Calculated properties

Compound  Space group  Case  Theory  Result  experiment
Te1 Zn1  -  +1.5% biaxial strain in the (001) plane  DFT-PBEsol  density 5.677 g/cm³; mean distance to the nearest neighbour 2.637 Å; shortest distance from Te to its first shell of neighbours 2.637 Å; longest distance from Te to its first shell of neighbours 2.637 Å; strain normal to the (001) plane -1.734 %  unstrained Te1 Zn1 (F-43m): density = 5.636 g/cm³ (300 K)
fcc Li  -  -  DFT-PBEsol  density 0.575 g/cm³; mean distance to the nearest neighbour 3.049 Å; lattice constant a 4.311 Å; shortest distance from Li to another atom 3.049 Å  density = 0.5445 g/cm³ (ccp, 78 K), a = 4.4 Å (fcc)
rhombohedral ordered Ga0.5In0.5N  R3m  -  DFT-PBEsol  density 6.604 g/cm³; mean distance to the nearest neighbour 1.992 Å; lattice constant a 3.347 Å; lattice constant c 16.53 Å; mean distance from the In site to its 4 nearest neighbours 2.117 Å  -
cubic Li2 O1  Fm-3m  -1% biaxial strain in the (001) plane  DFT-PBEsol  density 2.101 g/cm³; mean distance to the nearest neighbour 1.972 Å; shortest distance from Li to its first shell of neighbours 1.972 Å; longest distance from Li to its first shell of neighbours 1.972 Å; strain normal to the (001) plane 0.179 %  unstrained Li2 O1 (cubic, Fm-3m): density = 2.02 g/cm³ (298 K)
TaVN2  P-6m2  -  DFT-PBEsol  density 11.27 g/cm³; mean distance to the nearest neighbour 2.113 Å; lattice constant a 2.838 Å; lattice constant c 5.490 Å; mean distance from the V site to its 6 nearest neighbours 2.087 Å  -
rock-salt CsF  Fm-3m  -  DFT-PBEsol  density 4.804 g/cm³; mean distance to the nearest neighbour 2.972 Å; lattice constant a 5.944 Å; mean distance from the Cs site to its 6 nearest neighbours 2.972 Å  density = 4.638 g/cm³ (NaCl structure, 298 K, X-ray density, X-ray diffraction), a = 6.02 Å (NaCl structure, 293 K)
antifluorite Li2S  Fm-3m  -1.5% biaxial strain in the (110) plane  DFT-PBEsol  density 1.731 g/cm³; strain normal to the (110) plane 0.692 %  unstrained Li2S (Fm-3m): density = 1.66 g/cm³ (given as specific gravity)
K2ClF  P4/mmm  -  DFT-PBEsol  density 2.167 g/cm³; mean distance to the nearest neighbour 2.940 Å; mean distance from Cl to its 6 nearest neighbours 2.940 Å; mean distance from F to its 6 nearest neighbours 2.940 Å  -
trigonal C3 Nb2 Ti1  P-3m1  -  DFT-PBEsol  density 7.003 g/cm³; mean distance to the nearest neighbour 2.194 Å; lattice constant a 3.115 Å; lattice constant c 7.609 Å; mean distance from the Nb site to its 6 nearest neighbours 2.213 Å  -
tetragonal Pt1 Ru1 Si2 Ti1  I-4m2  -  DFT-PBEsol  density 8.905 g/cm³; mean distance to the nearest neighbour 2.441 Å; lattice constant a 3.904 Å; lattice constant c 9.794 Å; mean distance from the Ti site to its 16 nearest neighbours 3.057 Å  -
rhombohedral ordered Ga0.5Al0.5P  R3m  -  DFT-PBEsol  density 3.245 g/cm³; mean distance to the nearest neighbour 2.361 Å; lattice constant a 3.858 Å; lattice constant c 18.90 Å; mean distance from the Ga site to its 4 nearest neighbours 2.361 Å  -
cubic Cl3 H1 Na4  Pm-3m  -  DFT-PBEsol  density 1.986 g/cm³; mean distance to the nearest neighbour 2.752 Å; lattice constant a 5.503 Å; mean distance from Cl to its 6 nearest neighbours 2.752 Å; mean distance from H to its 6 nearest neighbours 2.752 Å  -
cubic Li8 O3 S1  Pm-3m  -  DFT-PBEsol  density 1.927 g/cm³; mean distance to the nearest neighbour 2.092 Å; lattice constant a 4.888 Å; mean distance from O to its 8 nearest neighbours 2.079 Å; mean distance from S to its 8 nearest neighbours 2.240 Å  -
Se1 Zn1  -  +1% uniaxial strain along [001]  DFT-PBEsol  density 5.336 g/cm³; mean distance to the nearest neighbour 2.444 Å; shortest distance from Zn to its first shell of neighbours 2.444 Å; longest distance from Zn to its first shell of neighbours 2.444 Å; mean transverse strain -0.369 %  unstrained Se1 Zn1 (cubic, F-43m): density = 5.3 g/cm³
tetragonal ordered Hf0.5Zr0.5C  P4/mmm  -  DFT-PBEsol  density 9.779 g/cm³; mean distance to the nearest neighbour 2.319 Å; mean distance from Zr to its 6 nearest neighbours 2.319 Å; mean distance from Hf to its 6 nearest neighbours 2.319 Å  -
O3-NaScO2  -  -  DFT-PBEsol  density 3.579 g/cm³; mean distance to the nearest neighbour 2.198 Å; lattice constant a 3.146 Å; lattice constant c 16.23 Å; mean distance from the Sc site to its 6 nearest neighbours 2.123 Å  a = 3.166, c = 16.27 Å (diffraction)
A15 Mo3Ga  Pm-3n  -  DFT-PBEsol  density 10.00 g/cm³; mean distance to the nearest neighbour 2.530 Å; lattice constant a 4.915 Å; mean distance from the Ga site to its 12 nearest neighbours 2.747 Å  a = 4.943 Å (β-W type)
Pd  Fm-3m  -  DFT-PBEsol  density 12.15 g/cm³; mean distance to the nearest neighbour 2.740 Å; lattice constant a 3.875 Å; mean distance from the Pd site to its 12 nearest neighbours 2.740 Å  density = 12.02 g/cm³ (wrought metal), a = 3.891 Å
cubic ordered Zn0.75Hg0.25Se  P-43m  -  DFT-PBEsol  density 6.184 g/cm³; mean distance to the nearest neighbour 2.476 Å; lattice constant a 5.762 Å; mean distance from Zn to its 4 nearest neighbours 2.455 Å; mean distance from Hg to its 4 nearest neighbours 2.625 Å  -
normal spinel MgGa2O4  -  -  DFT-PBEsol  density 5.168 g/cm³; mean distance to the nearest neighbour 1.981 Å; lattice constant a 8.365 Å; mean distance from the Ga site to its 6 nearest neighbours 2.003 Å  density = 5.298 g/cm³ (spinel, X-ray density), a = 8.3 Å (H1_1 (spinel type), diffraction)
orthorhombic La1 Ni1  Cmcm  -  DFT-PBEsol  density 7.567 g/cm³; mean distance to the nearest neighbour 2.798 Å; lattice constant a 3.792 Å; lattice constant b 10.69 Å; lattice constant c 4.279 Å; mean distance from the La site to its 7 nearest neighbours 2.956 Å  a = 3.907, b = 10.81, c = 4.396 Å (on the paper's own axes)
AuGaO2  R-3m  -  DFT-PBEsol  density 10.35 g/cm³; mean distance to the nearest neighbour 2.018 Å; lattice constant a 3.001 Å; lattice constant c 18.43 Å; mean distance from the Au site to its 2 nearest neighbours 2.076 Å  -
simple cubic Bi  -  -  DFT-PBEsol  density 10.38 g/cm³; mean distance to the nearest neighbour 3.221 Å; lattice constant a 3.221 Å; shortest distance from Bi to another atom 3.221 Å  Bi (R-3m): density = 9.747 g/cm³ (at STP)
4H-Ag  P63/mmc  started as P63/mmc  DFT-PBEsol  density 10.73 g/cm³; mean distance to the nearest neighbour 2.864 Å; lattice constant a 2.873 Å; lattice constant c 9.339 Å; shortest distance from Ag to another atom 2.864 Å  a = 2.886, c = 10 Å (diffraction); Ag (Fm-3m): density = 10.5 g/cm³ (pure)
orthorhombic B3 N1 P2  Imm2  -  DFT-PBEsol  density 3.153 g/cm³; mean distance to the nearest neighbour 1.715 Å; lattice constant a 2.992 Å; lattice constant b 9.012 Å; lattice constant c 4.235 Å; mean distance from the B site to its first shell of neighbours 1.753 Å  -
rock-salt PbSe  -  +0.75% biaxial strain in the (001) plane  DFT-PBEsol  density 8.246 g/cm³; mean distance to the nearest neighbour 3.048 Å; shortest distance from Pb to its first shell of neighbours 3.048 Å; longest distance from Pb to its first shell of neighbours 3.075 Å; strain normal to the (001) plane -0.124 %  unstrained PbSe (clausthalite, Fm-3m): density = 8.1 g/cm³ (288 K)
cubic F6 Rb2 Si1  Fm-3m  -  DFT-r2SCAN  density 3.526 g/cm³; mean distance to the nearest neighbour 1.989 Å; lattice constant a 8.386 Å; mean distance from the Rb site to its 12 nearest neighbours 2.991 Å  density = 3.332 g/cm³ (293 K), a = 8.392 Å (single crystal, 100 K, single-crystal X-ray diffraction)
tetragonal Ag1 Al1 Cu1 Zr1  P4mm  -  DFT-PBEsol  density 7.451 g/cm³; mean distance to the nearest neighbour 2.665 Å; lattice constant a 3.049 Å; lattice constant c 6.943 Å; mean distance from the Zr site to its 12 nearest neighbours 2.984 Å  -
tetragonal Ta1 W1  P4/nmm  -  DFT-PBEsol  density 18.30 g/cm³; mean distance to the nearest neighbour 2.758 Å; lattice constant a 3.192 Å; lattice constant c 6.499 Å; mean distance from the W site to its 8 nearest neighbours 2.758 Å  -
hexagonal YSi2  -  -  DFT-PBEsol  density 4.315 g/cm³; mean distance to the nearest neighbour 2.584 Å; lattice constant a 4.072 Å; lattice constant c 3.887 Å; mean distance from the Si site to its 3 nearest neighbours 2.351 Å  density = 4.265 g/cm³ (hexagonal, X-ray), a = 3.83, c = 4.14 Å (diffraction)
SrAl2Ge2  P-3m1  -  DFT-PBEsol  density 4.202 g/cm³; mean distance to the nearest neighbour 2.672 Å; lattice constant a 4.215 Å; lattice constant c 7.369 Å; mean distance from the Sr site to its 6 nearest neighbours 3.142 Å  a = 4.225, c = 7.448 Å (trigonal CaAl2Si2-type, 300 K, powder X-ray diffraction)
cubic Ag1 Mg2 Rh1  Fm-3m  -  DFT-PBEsol  density 6.779 g/cm³; mean distance to the nearest neighbour 2.743 Å; lattice constant a 6.334 Å; mean distance from Rh to its 8 nearest neighbours 2.743 Å; mean distance from Ag to its 8 nearest neighbours 2.743 Å  -